According to r2SCAN, VFeP in Pnma has an E_f of -0.71 eV atom⁻¹.

At the r²SCAN+rVV10 level, trigonal In2Sb2Se5 in #164 shows a bulk elastic modulus of 41 GPa.

At the r²SCAN+rVV10 level, the (332) tetragonal Pa-Os compound Pa2Os surface in #140 shows a WF of 3.64 eV.

According to G₀W₀@r²SCAN (with r²SCAN's spin-orbit coupling added), Bi2GeO5 in Pnma has a computed direct bandgap Eg,dir (G0W0 with SOC) of 3.64 eV and a computed minimum direct gap minus fundamental gap from G0W0 with spin-orbit coupling of 0.51 eV.

At the r²SCAN+rVV10 level, rhombohedral Ca2PBr in #166 shows a density ρ of 2.98 g/cm³, an E_hull (compound itself excluded from the hull) of -39 meV atom⁻¹ and an E_coh of 4.17 eV atom⁻¹.

According to r2SCAN, rhombohedral Ba2PrSbO6 in #148 has an E_f of -2.83 eV atom⁻¹.

At the r2SCAN level, a (170) slab of orthorhombic niobium vanadium boride (NbVB3) in #63 shows a surface energy per unit area of 2.78 J/m^2.

According to r2SCAN, rhombohedral Y2CS in #166 has a BTE-calculated LTC along the a axis at room temperature using r2SCAN of 13.29 W/(m·K), a b-axis κl at room temperature obtained by solving the BTE with the r²SCAN functional of 13.29 W/(m·K), a phonon thermal conductivity along the c axis at room temperature from r2SCAN Boltzmann transport calculations of 9.97 W/(m·K), a phonon mean-free-path at a normalised accumulated thermal conductivity of 0.5 at room temperature (Peierls–Boltzmann equation, r²SCAN) of 31.6 nm, a r2SCAN-BTE orientationally averaged lattice thermal conductivity at room temperature in the isotopically pure limit of 12.25 W/(m·K) and a four-phonon scattering fraction for heat-carrying modes at room temperature from the Boltzmann transport equation with r2SCAN of 5.6 %.

At the r²SCAN+rVV10 level, AgZn2GaS4 in I-42m shows a bulk elastic modulus of 78 GPa.

According to r2SCAN, tetragonal thallium barium tin telluride (Tl2BaSnTe4) in #121 has a rigidity modulus of 5 GPa and a Young's modulus of 14 GPa.

According to Boltzmann equation in r²SCAN+U, triclinic gadolinium copper oxide (Gd3CuO6) in #2 (temperature: 300) (remark: without scattering by spins) has a r2SCAN+U direction-averaged lattice thermal conductivity κL at room temperature of 3.55 W/(m·K), a lattice thermal conductivity along the least conductive direction at room temperature (BTE, r2SCAN+U) of 3.04 W/(m·K) and a lattice thermal conductivity anisotropy κ_max/κ_min at room temperature (r2SCAN+U, BTE) of 1.29.

At the r²SCAN with the coupling to phonons level, Ca3Sn5 in Cmcm shows a Sommerfeld constant γ from r2SCAN of 10.41 mJ/(mol K²).

At the HSE06 level, tetragonal CuCd2BSe4 in #82 shows a computed electronic band gap of 1.58 eV.

According to phonons at Γ and the response to a field (r²SCAN+rVV10), tetragonal indium aluminum antimonide (InAlSb2) in #122 (temperature: 900, bands: hse06, carriers: holes, doping: 19) has an εs (AMSET input) of 13.8 and an effective energy of the polar optical phonons of 24 meV.

At the r2SCAN level, a (10-12) slab of trigonal copper scandium sulfide (CuScS2) in #156 shows a surface energy per unit area of 0.55 J/m^2.

According to r2SCAN, orthorhombic ruthenium phosphide (RuP4) in #20 has an average volume per atom of 15.5 Å3/atom. In experiments on RuP4 (P-1), the volume is 15.44 Å³/atom (diffraction).

At the G₀W₀@r²SCAN (with r²SCAN's spin-orbit coupling added) level, monoclinic gallium aluminum nitride (Ga3AlN4) in #6 shows a computed direct bandgap Eg,dir (G0W0 with SOC) of 4.08 eV and a computed minimum direct gap minus fundamental gap from G0W0 with spin-orbit coupling of 0.00 eV.

According to harmonic phonons in HSE06 (as a correction to r²SCAN's), orthorhombic DyInO3 has a HSE06 frequency of the softest zone-centre optic mode (negative when imaginary) of 43 1/cm, a highest Γ-point phonon frequency without LO-TO splitting (HSE06) of 643 1/cm, a lowest phonon frequency at cell-doubling wavevectors (HSE06, negative if imaginary) of -30 1/cm, a HSE06 most negative phonon frequency (0 if no imaginary modes) of -30 1/cm and an upper limit of the phonon spectrum calculated with HSE06 of 654 1/cm.

At the r2SCAN level, TiSnO4 in I41/amd shows an E_f of -2.18 eV atom⁻¹.

At the r2SCAN level, hexagonal cesium nickel iodide (CsNiI3) in #194 shows a bulk elastic modulus of 13 GPa.

At the r²SCAN+rVV10 level, a (010) slab of orthorhombic cesium holmium cadmium telluride (CsHoCdTe3) in #63 (remark: 4f levels left out) shows an IP of 2.83 eV.

According to r2SCAN, the (11-20) surface of Fe4Co8GaSi3 in R-3m has a WF of 4.79 eV.

At the r2SCAN level, trigonal zirconium aluminum carbide (ZrAl4C4) in #164 shows an average volume per atom of 11.8 Å3/atom.

According to r²SCAN+rVV10, a (101) slab of tetragonal gadolinium iridium silicide (GdIr2Si2) in #129 has a WF of 3.71 eV.